With hybrid DFT (HSE06), we obtain for Sr₂SiF₈ in C2/m, No. 12 (+3% uniaxial strain along [001]) a lowest zone-center optical phonon frequency (negative if imaginary) of 79.39 cm^-1.

With DFT (r2SCAN), we obtain for Ba₂ScRuO₆ in Fm3̄m, No. 225 (remark: not the ground state) a largest on-site spin moment of 1.742 Bohr magnetons. When it is measured, the ordered moment is 2.04 μB (for Ru, 3 K, neutron powder diffraction).

Calculations on IrSnTe4 in C2/m with DFT-PBEsol yield an atomic volume of 27.1 A^3/atom.

Calculations on RuIrGa₂ in P4/mmm, No. 123 with DFT-PBEsol yield a bulk elastic modulus of 239 GPa.